Relaxed structures from a DFT study of W on Al's site in AlP (F-43m)

They can include metastable forms and reference structures, such as a clean host or a free molecule. Learned potentials proposed many of the starting structures, and made any amorphous part.

A periodic cell (Al26P27W, charge +2, net moment 1 μB), relaxed in DD-RSH-CAM with forces of up to 0.16 eV/Å left:
54
Lattice="-8.2175 0 8.2175 0 8.2175 8.2175 -8.2175 8.2175 0" pbc="T T T"
Al -2.758 2.767 0.068
Al -5.426 5.434 0.063
Al -5.477 2.742 2.747
Al -2.771 0.061 2.778
Al -0.049 2.769 2.774
Al -8.176 5.453 2.769
Al -2.741 5.478 2.753
Al -5.458 8.186 2.763
P -4.109 4.111 4.11
P -6.852 6.861 4.11
P -9.574 9.583 4.127
Al -5.447 0.06 5.442
Al -8.171 2.765 5.446
Al -0.044 5.454 5.449
Al -2.738 2.741 5.47
Al -10.944 5.485 5.494
Al -5.476 5.48 5.465
Al -8.212 8.213 5.5
Al -2.757 8.184 5.453
Al -5.485 10.949 5.498
P -6.857 4.13 6.839
P -4.123 6.863 6.837
P -12.309 9.586 6.848
P -9.58 12.316 6.847
P -9.586 6.853 6.852
P -6.849 9.589 6.852
Al -5.456 2.77 8.151
Al -2.787 5.439 8.152
Al -8.216 5.494 8.217
Al -10.941 8.216 8.22
Al -5.494 8.215 8.216
Al -8.216 10.942 8.218
W -8.21 16.37 8.224
P -15.115 9.595 9.512
P -9.578 4.133 9.594
P -12.312 6.861 9.597
P -6.85 6.853 9.585
P -9.585 9.589 9.582
P -4.127 9.585 9.587
P -12.335 12.322 9.587
P -6.854 12.317 9.589
P -9.621 15.071 9.556
Al -5.489 5.486 10.942
Al -8.221 8.216 10.937
Al -10.949 10.948 10.937
P -9.583 6.861 12.321
P -12.326 9.611 12.327
P -6.859 9.586 12.309
P -15.051 12.327 12.331
P -9.603 12.325 12.323
P -12.326 15.055 12.327
P -12.312 12.318 15.065
P -15.034 15.064 15.097
P -9.534 9.581 15.152

A periodic cell (Al26P27W, charge +1, net moment 2 μB), relaxed in DD-RSH-CAM:
54
Lattice="-8.2175 0 8.2175 0 8.2175 8.2175 -8.2175 8.2175 0" pbc="T T T"
Al -2.747 2.75 0.03
Al -5.451 5.455 0.029
Al -5.478 2.744 2.741
Al -0.028 2.752 2.748
Al -2.74 5.481 2.742
Al -2.759 0.038 2.759
Al -8.192 5.455 2.766
Al -5.462 8.205 2.755
P -4.108 4.114 4.108
P -6.847 6.856 4.112
P -9.584 9.593 4.117
Al -5.458 0.038 5.459
Al -2.739 2.743 5.478
Al -8.191 2.75 5.472
Al -10.95 5.482 5.485
Al -5.476 5.48 5.475
Al -0.027 5.458 5.454
Al -8.216 8.218 5.485
Al -2.751 8.205 5.467
Al -5.482 10.951 5.484
P -6.85 4.125 6.847
P -9.586 6.853 6.848
P -4.115 6.857 6.845
P -6.849 9.591 6.848
P -9.584 12.325 6.849
P -12.316 9.592 6.851
Al -5.468 2.754 8.185
Al -8.217 5.488 8.219
Al -2.764 5.457 8.186
Al -10.948 8.217 8.219
Al -5.485 8.218 8.217
Al -8.217 10.95 8.218
W -8.212 16.387 8.223
P -9.587 4.123 9.587
P -12.322 6.857 9.59
P -6.847 6.853 9.587
P -15.078 9.586 9.57
P -9.586 9.591 9.587
P -4.119 9.594 9.585
P -12.331 12.323 9.59
P -6.85 12.326 9.586
P -9.604 15.057 9.6
Al -5.484 5.482 10.951
Al -8.217 8.217 10.95
Al -10.951 10.951 10.953
P -9.589 6.857 12.323
P -12.325 9.6 12.328
P -6.852 9.593 12.318
P -15.062 12.323 12.322
P -9.591 12.322 12.333
P -12.326 15.066 12.326
P -9.568 9.58 15.087
P -12.32 12.322 15.062
P -15.049 15.057 15.052

A periodic cell (Al26P27W, charge -1), relaxed in DD-RSH-CAM with forces of up to 0.19 eV/Å left:
54
Lattice="-8.2175 0 8.2175 0 8.2175 8.2175 -8.2175 8.2175 0" pbc="T T T"
Al -5.473 2.736 2.746
Al -8.202 10.952 2.748
P -4.101 4.116 4.116
P -6.84 6.853 4.109
P -9.587 9.592 4.112
Al -8.215 2.743 5.484
Al -10.959 5.491 5.479
Al -5.471 5.489 5.489
Al -8.209 8.222 5.475
Al -10.946 10.956 5.489
P -12.323 9.592 6.849
P -6.837 4.12 6.855
P -9.582 6.859 6.852
P -4.093 6.853 6.857
P -6.838 9.592 6.856
P -9.58 12.334 6.855
W -8.218 0.06 8.219
Al -10.949 2.74 8.221
Al -8.21 5.483 8.225
Al -10.96 8.221 8.225
Al -5.459 8.221 8.228
Al -13.688 10.952 8.232
Al -8.209 10.966 8.226
Al -10.931 13.702 8.245
P -9.526 15.087 9.548
P -9.579 4.121 9.599
P -12.327 6.853 9.595
P -6.837 6.857 9.599
P -15.052 9.59 9.602
P -9.579 9.592 9.596
P -4.095 9.594 9.601
P -12.324 12.338 9.591
P -6.838 12.334 9.596
Al -10.92 16.412 10.937
Al -10.945 5.491 10.964
Al -13.682 8.238 10.972
Al -8.207 8.222 10.976
Al -10.948 10.973 10.962
Al -13.677 13.709 10.974
Al -8.227 13.699 10.952
P -9.576 6.853 12.343
P -12.319 9.618 12.334
P -6.834 9.592 12.342
P -15.061 12.339 12.327
P -9.581 12.339 12.338
P -12.317 15.105 12.334
Al -10.957 8.235 13.696
Al -13.692 10.973 13.704
Al -16.407 13.701 13.721
Al -13.713 16.411 13.733
P -9.595 9.604 15.054
P -12.315 12.335 15.074
P -15.106 15.089 15.126
Al -13.701 13.701 16.424

A periodic cell (Al26P27W, charge -3), relaxed in DD-RSH-CAM with forces of up to 0.16 eV/Å left:
54
Lattice="-8.2175 0 8.2175 0 8.2175 8.2175 -8.2175 8.2175 0" pbc="T T T"
Al -5.499 8.206 2.736
P -4.108 4.099 4.111
P -6.853 6.844 4.115
P -9.585 9.585 4.106
Al -5.487 5.48 5.495
Al -8.208 8.219 5.483
Al -2.729 8.181 5.469
Al -10.946 10.937 5.496
P -6.832 4.093 6.845
P -6.831 9.605 6.842
P -9.584 12.333 6.85
P -9.582 6.85 6.862
P -4.102 6.836 6.859
P -12.347 9.586 6.852
W -8.26 0.117 8.181
Al -8.211 5.446 8.223
Al -10.963 8.22 8.227
Al -5.469 8.217 8.217
Al -8.21 10.967 8.223
Al -13.723 10.927 8.274
Al -10.897 13.727 8.25
P -9.485 15.089 9.529
P -9.591 4.093 9.601
P -12.335 6.844 9.58
P -6.844 6.848 9.582
P -15.058 9.532 9.617
P -9.595 9.605 9.599
P -4.081 9.584 9.588
P -12.325 12.342 9.57
P -6.845 12.339 9.592
Al -10.95 5.479 10.942
Al -16.392 10.928 10.946
Al -5.484 10.936 10.944
Al -8.234 13.72 10.935
Al -10.895 16.378 10.92
Al -8.215 8.219 10.957
Al -10.965 10.979 10.976
Al -13.683 13.69 10.957
P -9.575 6.834 12.314
P -12.328 9.584 12.324
P -6.842 9.586 12.335
P -15.07 12.346 12.308
P -9.583 12.349 12.34
P -12.324 15.099 12.33
Al -8.234 10.949 13.699
Al -13.685 10.981 13.678
Al -16.407 13.714 13.724
Al -10.96 13.691 13.702
Al -13.75 16.378 13.746
P -9.652 9.594 14.979
P -12.33 12.349 15.08
P -15.163 15.091 15.135
Al -10.941 10.951 16.402
Al -13.752 13.734 16.41

A periodic cell (Al26P27W, charge -2, net moment 1 μB), relaxed in DD-RSH-CAM:
54
Lattice="-8.2175 0 8.2175 0 8.2175 8.2175 -8.2175 8.2175 0" pbc="T T T"
Al -5.464 2.727 2.742
P -4.095 4.115 4.114
P -6.836 6.847 4.113
P -9.577 9.591 4.108
Al -10.95 5.484 5.48
Al -5.473 5.481 5.495
Al -8.201 8.22 5.476
Al -10.944 10.945 5.488
P -9.579 12.331 6.846
P -6.833 4.1 6.852
P -4.088 6.845 6.856
P -9.572 6.856 6.858
P -12.327 9.589 6.852
P -6.83 9.598 6.852
W -8.224 0.093 8.203
Al -8.204 5.465 8.225
Al -10.955 8.22 8.227
Al -5.451 8.22 8.22
Al -8.203 10.973 8.224
Al -10.905 13.718 8.25
Al -13.687 10.944 8.254
P -9.5 15.094 9.537
P -9.575 4.099 9.595
P -12.322 6.849 9.59
P -6.835 6.856 9.589
P -15.037 9.572 9.616
P -9.576 9.598 9.595
P -4.081 9.588 9.596
P -12.312 12.345 9.586
P -6.83 12.333 9.6
Al -10.936 5.483 10.95
Al -8.225 13.717 10.937
Al -10.902 16.391 10.931
Al -13.694 8.222 10.958
Al -8.206 8.219 10.971
Al -16.394 10.944 10.964
Al -10.95 10.972 10.971
Al -13.675 13.7 10.967
P -9.572 6.844 12.333
P -12.316 9.594 12.329
P -6.831 9.589 12.339
P -15.054 12.345 12.329
P -9.576 12.349 12.331
P -12.314 15.095 12.331
Al -10.941 8.216 13.697
Al -13.675 10.972 13.693
Al -8.224 10.956 13.691
Al -16.396 13.715 13.73
Al -13.72 16.391 13.737
P -9.617 9.606 15.018
P -12.319 12.349 15.074
P -15.12 15.095 15.133
Al -10.949 10.955 16.416
Al -13.72 13.721 16.418

A periodic cell (Al26P27W, charge -1, net moment 2 μB), relaxed in DD-RSH-CAM:
54
Lattice="-8.2175 0 8.2175 0 8.2175 8.2175 -8.2175 8.2175 0" pbc="T T T"
Al -5.462 8.203 2.76
Al -8.208 10.952 2.754
P -4.108 4.106 4.11
P -6.847 6.839 4.112
P -9.587 9.583 4.105
Al -5.482 5.468 5.488
Al -8.212 8.214 5.474
Al -2.754 8.2 5.461
Al -10.957 10.941 5.479
Al -8.206 13.707 5.505
P -12.334 9.583 6.846
P -6.845 9.59 6.849
P -9.589 12.322 6.842
P -6.851 4.094 6.851
P -4.105 6.838 6.851
P -9.585 6.851 6.851
W -8.228 0.138 8.204
Al -8.217 5.467 8.218
Al -10.963 8.214 8.221
Al -5.47 8.213 8.217
Al -13.685 10.95 8.231
Al -8.215 10.963 8.22
Al -2.758 10.956 8.209
Al -10.924 13.705 8.231
Al -5.507 13.706 8.209
P -9.519 15.088 9.526
P -9.585 4.095 9.584
P -12.328 6.84 9.587
P -6.848 6.849 9.586
P -9.587 9.59 9.588
P -4.101 9.581 9.592
P -12.321 12.339 9.588
P -6.843 12.323 9.596
P -15.012 9.583 9.651
Al -10.951 5.469 10.95
Al -8.226 13.71 10.932
Al -10.922 16.395 10.931
Al -8.219 8.213 10.962
Al -5.476 10.94 10.96
Al -10.958 10.96 10.964
Al -13.69 13.697 10.962
P -9.585 6.838 12.325
P -12.324 9.589 12.328
P -6.845 9.581 12.332
P -15.063 12.341 12.331
P -9.589 12.347 12.32
P -12.326 15.084 12.327
Al -13.689 10.959 13.693
Al -8.224 10.959 13.674
Al -10.96 13.699 13.693
Al -13.726 16.395 13.725
P -9.657 9.613 14.986
P -12.331 12.344 15.065
P -15.127 15.086 15.131

A periodic cell (Al26P27W, net moment 1 μB), relaxed in DD-RSH-CAM with forces of up to 0.11 eV/Å left:
54
Lattice="-8.2175 0 8.2175 0 8.2175 8.2175 -8.2175 8.2175 0" pbc="T T T"
Al -2.744 2.744 0.006
Al -2.732 0.006 2.735
Al -0.016 2.749 2.743
Al -8.215 5.48 2.736
P -4.112 4.114 4.106
P -6.846 6.856 4.101
P -9.588 9.595 4.108
Al -8.209 2.75 5.468
Al -2.739 2.74 5.477
Al -10.958 5.489 5.472
Al -5.481 5.483 5.475
Al -0.01 5.479 5.477
Al -8.217 8.219 5.473
Al -5.482 10.962 5.481
P -6.851 4.121 6.845
P -9.591 6.859 6.845
P -4.111 6.854 6.842
P -12.331 9.595 6.84
P -6.85 9.591 6.846
P -9.587 12.331 6.845
W -8.217 0.009 8.212
Al -5.48 2.744 8.209
Al -8.22 5.486 8.215
Al -2.748 5.467 8.21
Al -10.965 8.221 8.214
Al -5.476 8.221 8.216
Al -8.219 10.957 8.215
Al -5.469 13.68 8.219
P -9.591 4.122 9.584
P -12.331 6.855 9.588
P -6.849 6.859 9.585
P -15.074 9.59 9.591
P -9.591 9.591 9.582
P -4.112 9.595 9.59
P -12.338 12.331 9.585
P -6.853 12.332 9.585
P -9.582 15.075 9.556
Al -10.957 10.963 10.947
Al -10.96 5.484 10.955
Al -5.482 5.487 10.957
Al -13.686 8.227 10.965
Al -8.222 8.219 10.957
Al -5.484 10.958 10.954
P -9.594 6.857 12.327
P -12.327 9.61 12.324
P -6.853 9.594 12.322
P -15.069 12.334 12.326
P -9.591 12.335 12.321
P -12.329 15.086 12.323
Al -10.97 8.226 13.686
Al -5.489 8.222 13.696
P -9.587 9.594 15.058
P -12.317 12.33 15.059
P -15.073 15.067 15.091

A periodic cell (Al26P27W, net moment 3 μB), relaxed in DD-RSH-CAM:
54
Lattice="-8.2175 0 8.2175 0 8.2175 8.2175 -8.2175 8.2175 0" pbc="T T T"
Al -2.744 0.015 2.741
Al -5.481 2.747 2.733
Al -8.21 5.489 2.748
Al -8.215 10.955 2.748
Al -5.456 8.203 2.761
P -4.113 4.12 4.106
P -6.842 6.852 4.116
P -9.591 9.596 4.114
Al -5.479 0.016 5.472
Al -2.741 2.751 5.478
Al -10.953 5.481 5.478
Al -5.49 5.469 5.488
Al -8.216 8.22 5.477
Al -2.767 8.205 5.45
P -9.591 6.859 6.847
P -4.12 6.854 6.84
P -12.324 9.594 6.843
P -6.855 9.601 6.846
P -9.589 12.345 6.844
P -6.86 4.096 6.853
W -8.231 0.057 8.205
Al -13.69 5.49 8.228
Al -8.22 5.482 8.214
Al -2.747 5.492 8.206
Al -10.959 8.222 8.221
Al -5.484 8.223 8.209
Al -13.69 10.954 8.218
Al -8.219 10.972 8.216
Al -2.756 10.96 8.211
P -9.581 4.096 9.575
P -12.318 6.851 9.594
P -6.85 6.858 9.582
P -15.018 9.569 9.638
P -9.587 9.6 9.582
P -4.115 9.592 9.584
P -12.329 12.336 9.585
P -6.85 12.344 9.588
P -9.581 15.069 9.591
Al -10.946 5.468 10.945
Al -5.485 5.482 10.952
Al -8.224 8.221 10.951
Al -10.96 10.957 10.957
P -9.596 6.854 12.315
P -12.328 9.595 12.323
P -6.85 9.595 12.316
P -15.065 12.334 12.327
P -9.592 12.337 12.32
P -12.329 15.072 12.324
Al -8.227 5.491 13.685
Al -13.692 10.957 13.694
Al -8.225 10.961 13.676
P -9.655 9.597 14.994
P -12.329 12.34 15.062
P -15.064 15.069 15.069
